crystal & symmetry & case & lab value & theory & remark & result \\
\hline
tetragonal scheelite BiVO4 & I41/a & on the r2SCAN structure & - & PBE0 & - & calculated minimum direct energy gap 4.08 eV \\
orthorhombic BaZn$_2$As$_2$ & - & geometry: r2SCAN & BaZn2As2 (tetragonal ThCr2Si2-type (beta), I4/mmm): band gap = 0.23 eV (ceramic, four-probe dc conductivity) & r2SCANh & - & calculated electronic band gap 0.95 eV \\
cubic Sc-Ni compound ScNi & Pm$\bar{3}$m, No. 221 & - & a = 3.171 Å (diffraction) & rev-vdW-DF2 & - & unit-cell parameter a 3.142 angstrom \\
yuanjiangite (AuSn) & - & - & a = 4.31, c = 5.51 Å (NiAs type) & optB88-vdW & - & unit-cell parameter a 4.401 angstrom; c 5.704 angstrom \\
lawsonite (CaAl$_2$Si$_2$O$_7$(OH)$_2$·H$_2$O) & Cmcm, No. 63 & - & formation enthalpy = -4846.4 kJ/mol for CaAl2Si2O7(OH)2(H2O) (lawsonite, 298.15 K) & r2SCAN+D4 & - & ΔH$_f$ -2.60 eV/atom \\
hexagonal LuCo$_3$B$_2$ (lutetium cobalt boride) & P6/mmm, No. 191 & - & volume = 10.77 Å³/atom (diffraction) & vdW-DF-cx & - & atomic volume 10.4 Å³ per atom \\
hexagonal MnPtGa & P6$_3$/mmc, No. 194 & - & - & B3LYP & - & ΔH$_f$ -0.70 eV/atom \\
alpha-cadmium sulphate & Pmn2$_1$, No. 31 & - & - & hybrid DFT (HSE06) & - & calculated electronic band gap 5.23 eV \\
cubic La-V-Al compound LaV$_2$Al$_{20}$ & Fd$\bar{3}$m, No. 227 & - & - & optB86b-vdW & - & ΔH$_f$ -0.22 eV/atom \\
spinel ZnSc$_2$S$_4$ & - & - & - & revTPSS & - & atomic volume 20.7 Å³ per atom \\
monoclinic Ge1 S3 Sn1 & P2$_1$/c, No. 14 & - & - & DFT (PBE) & - & ΔH$_f$ -0.39 eV/atom \\
monoclinic tungsten tetrachloride & C2/m, No. 12 & - & - & DFT (PBEsol) & - & magnetic moment per atom 0.00 μB per atom \\
NaCaB5O6(OH)6·5H2O & P-1 & - & - & AM05 & - & rigidity modulus μ of the isotropic aggregate 20.9 GPa; isotropic Young's modulus 52.5 GPa; isotropic Poisson's ratio 0.256; elastic constant C$_{11}$ 78.9 GPa; elastic constant C$_{12}$ 14.9 GPa; elastic constant C$_{13}$ 16.8 GPa \\
chalcopyrite copper gallium disulfide & - & - & - & B3LYP & - & rigidity modulus μ of the isotropic aggregate 37.3 GPa; isotropic Young's modulus 94.9 GPa; isotropic Poisson's ratio 0.271; elastic constant C$_{11}$ 99.2 GPa; elastic constant C$_{12}$ 51.6 GPa; elastic constant C$_{13}$ 54.6 GPa \\
cubic cesium sodium bismuth chloride & Fm$\bar{3}$m, No. 225 & - & volume = 31.87 Å³/atom (298 K, diffraction) & r2SCANh & - & atomic volume 32.1 Å³ per atom \\
cesium hexaiodostannate double perovskite & - & - & - & B3LYP & without LO-TO splitting & top zone-centre optical mode 147 1/cm \\
K2CuGa3Se6 & C2/c & - & - & vdW-DF-cx & - & ΔH$_f$ -0.79 eV/atom \\
orthorhombic barium tetratitanate & Pmmn, No. 59 & - & band gap = 3.7 eV & B3LYP & - & calculated electronic band gap 4.67 eV \\
monazite-type strontium selenate & - & - & formation enthalpy = -1143 kJ/mol (298 K) & revPBE+D3 & - & ΔH$_f$ -1.70 eV/atom \\
CsCl-type TmAu & Pm-3m & - & - & LAK & - & ΔH$_f$ -0.84 eV/atom \\
Pb & Fm-3m & - & bulk modulus = 43 GPa (298 K, isothermal) & RPBE & - & bulk modulus B 35 GPa \\
cubic Cu-Mn-In compound Cu$_2$MnIn & Fm$\bar{3}$m, No. 225 & - & - & AM05 & - & Mn spin magnetic moment m$_s$ 3.51 Bohr magnetons \\
CsCl-type TmCd & Pm$\bar{3}$m, No. 221 & - & - & optB86b-vdW & - & longitudinal elastic wave velocity 3.34 km s⁻¹; transverse sound velocity v$_t$ 1.76 km s⁻¹; Θ$_D$ 197 K \\
D88 Zr$_5$Si$_3$ & - & - & volume = 18.71 Å³/atom (diffraction) & DFT-LDA & - & atomic volume 18.4 Å³ per atom \\
rutile zinc difluoride & P4$_2$/mnm, No. 136 & - & formation enthalpy = -764 kJ/mol (298 K, thermochemical tables) & DFT (PBEsol) & - & ΔH$_f$ -2.30 eV/atom \\
Ca2N & R-3m & - & bulk modulus = 45 GPa (synchrotron powder XRD in a diamond-anvil cell at room temperature) & vdW-DF3-opt2, Reuss's bound, as under hydrostatic pressure & - & bulk modulus B 35 GPa \\
orthorhombic Ge3 Na1 P3 & Pmc2$_1$, No. 26 & - & - & DFT (PBEsol) & - & ΔH$_f$ -0.17 eV/atom \\
orthorhombic antimony selenoiodide & Pnma, No. 62 & - & volume = 31.15 Å³/atom (diffraction) & BEEF-vdW & - & atomic volume 36.6 Å³ per atom \\
InVO4 & Cmcm & - & - & optB88-vdW & - & rigidity modulus μ of the isotropic aggregate 41.3 GPa; isotropic Young's modulus 106 GPa; isotropic Poisson's ratio 0.280; elastic constant C$_{11}$ 198 GPa; elastic constant C$_{12}$ 63.0 GPa; elastic constant C$_{13}$ 71.2 GPa \\
orthorhombic vanadium(V) oxide & Pmmn, No. 59 & - & cohesive energy = 3802 kJ/mol (orthorhombic, atomization energy at 0 K) & DFT (r2SCAN) & - & atomization energy per atom 5.83 eV/atom \\
benitoite-type BaTiSi$_3$O$_9$ & - & - & - & optB86b-vdW & - & elastic constant C$_{33}$ 211 GPa; elastic constant C$_{44}$ 54.5 GPa; elastic constant C$_{66}$ 59.3 GPa \\
tetragonal yttrium orthovanadate & I4$_1$/amd, No. 141 & - & - & PBE+D3 & - & ΔH$_f$ -3.06 eV/atom \\